monoclinic Mn3As in P2_1/m, Ge atom occupying an As lattice site (Ge_{As}), 1/8 substitution
functional: PBEsol
remark: doubtful: it relaxed to a cell whose proportions differ from the given one's by over 8%
near-Fermi-level density of states (DOS, window half-width ≈ 0.4 eV): 0.748 states/eV per atom
electron spin polarization in an energy window around EF: -1.63 %
M_tot per cell: 0.201 μB
highest spin magnetic moment among all atomic sites: 2.936 μB

tetragonal FeCoGa in I4mm, neutral Fe vacancy (V_{Fe}), calculated in a cell of 27 atoms
functional: HSE12s
near-Fermi-level density of states (DOS, window half-width ≈ 0.4 eV): 0.228 states/eV per atom
electron spin polarization in an energy window around EF: -15.32 %
M_tot per cell: 40.1 μB
highest spin magnetic moment among all atomic sites: 3.267 μB

trigonal Cu3Ru3NbIr in P3m1
functional: PBEsol
near-Fermi-level density of states (DOS, window half-width ≈ 0.4 eV): 0.760 states/eV per atom
enthalpy of mixing ΔH_mix from the P-3m1 end members Cu3Ru3Ir2 and Cu3Ru3Nb2: 16.18 meV per atom

monoclinic Hf6Fe5Rh in C2/m
functional: vdW-DF-C09
near-Fermi-level density of states (DOS, window half-width ≈ 0.4 eV): 0.668 states/eV per atom
electron spin polarization in an energy window around EF: 19.47 %
highest spin magnetic moment among all atomic sites: 0.285 μB

tetragonal Ta3Mo5 in P4/mmm
functional: HSE12
near-Fermi-level density of states (DOS, window half-width ≈ 0.4 eV): 0.431 states/eV per atom

tetragonal SrAg6As2 in P4/mmm
functional: optB88-vdW
near-Fermi-level density of states (DOS, window half-width ≈ 0.4 eV): 0.318 states/eV per atom

tetragonal TiNi2ZnAl4 in I4/mmm, Zr atom occupying a Ti lattice site (Zr_{Ti}), 1/4 substitution
functional: HSE06
near-Fermi-level density of states (DOS, window half-width ≈ 0.4 eV): 0.315 states/eV per atom

hexagonal YRh6Si4 in P-6m2, Fe atom occupying a Rh lattice site (Fe_{Rh}) (4-fold site), 1/18 substitution
functional: PBEsol
near-Fermi-level density of states (DOS, window half-width ≈ 0.4 eV): 0.435 states/eV per atom

Ag7AuGe2Sb in Cm
functional: r2SCAN+rVV10
near-Fermi-level density of states (DOS, window half-width ≈ 0.4 eV): 0.308 states/eV per atom

Heusler Co2FeSi
functional: PBEsol
near-Fermi-level density of states (DOS, window half-width ≈ 0.4 eV): 1.129 states/eV per atom
electron spin polarization in an energy window around EF: -67.13 %
highest spin magnetic moment among all atomic sites: 2.704 μB
lab value: ordered moment = 2.6 μB (L2_1 full Heusler, for Fe, 300 K, XMCD at L2)

orthorhombic ZrPd7As2 in Fmmm, Pt atom occupying a Pd lattice site (Pt_{Pd}) (12-fold site), 1/21 substitution
functional: PBEsol
near-Fermi-level density of states (DOS, window half-width ≈ 0.4 eV): 0.420 states/eV per atom

orthorhombic AuAg4In7 in Amm2, neutral interstitial B (B_{i}), calculated in a cell of 24 atoms
functional: r2SCAN+SOC
near-Fermi-level density of states (DOS, window half-width ≈ 0.4 eV): 0.331 states/eV per atom

rhombohedral Hf3Zr2CN4 in R3m, neutral Hf vacancy (V_{Hf}) (site 2 of 3), calculated in a cell of 30 atoms
functional: optB88-vdW
near-Fermi-level density of states (DOS, window half-width ≈ 0.4 eV): 0.237 states/eV per atom

NaIn3 in Pm-3m, neutral In vacancy, 32-atom cell
functional: r2SCAN
near-Fermi-level density of states (DOS, window half-width ≈ 0.4 eV): 0.380 states/eV per atom

monoclinic W3GaAl3Ge2 in C2, In atom occupying an Al lattice site (In_{Al}) (next to 3 Ga, 2 Ge and 5 W), 1/9 substitution
functional: optB88-vdW
near-Fermi-level density of states (DOS, window half-width ≈ 0.4 eV): 0.354 states/eV per atom

orthorhombic NbVMo2B4 in Amm2
functional: r2SCAN
near-Fermi-level density of states (DOS, window half-width ≈ 0.4 eV): 0.402 states/eV per atom

TaIrSi in Pnma, Mo substituting for Ta, 1 in 8
functional: r2SCAN
near-Fermi-level density of states (DOS, window half-width ≈ 0.4 eV): 0.327 states/eV per atom

cubic TiNi4Cu in F-43m, Mo atom occupying a Ti lattice site (Mo_{Ti}), 1/4 substitution
functional: vdW-DF3-opt1
near-Fermi-level density of states (DOS, window half-width ≈ 0.4 eV): 0.767 states/eV per atom

tetragonal Ca2Pd3AgSb4 in P-4m2
functional: LDA
near-Fermi-level density of states (DOS, window half-width ≈ 0.4 eV): 0.399 states/eV per atom

tetragonal YGaAl2 in P4/mmm, Tl atom occupying an Al lattice site (Tl_{Al}), 1/16 substitution
functional: HISS+SOC
near-Fermi-level density of states (DOS, window half-width ≈ 0.4 eV): 0.294 states/eV per atom

rhombohedral Pd12CuSn6 in R-3
functional: PBEsol
near-Fermi-level density of states (DOS, window half-width ≈ 0.4 eV): 0.365 states/eV per atom

tetragonal Sc2Te in I4/mmm
functional: r2SCAN
near-Fermi-level density of states (DOS, window half-width ≈ 0.4 eV): 0.851 states/eV per atom

orthorhombic Au2CuPbTe4 in Fmm2
functional: GAM
near-Fermi-level density of states (DOS, window half-width ≈ 0.4 eV): 0.556 states/eV per atom

orthorhombic HfCrP in Pnma
functional: HSE06
near-Fermi-level density of states (DOS, window half-width ≈ 0.4 eV): 0.317 states/eV per atom
electron spin polarization in an energy window around EF: -35.90 %
highest spin magnetic moment among all atomic sites: 2.916 μB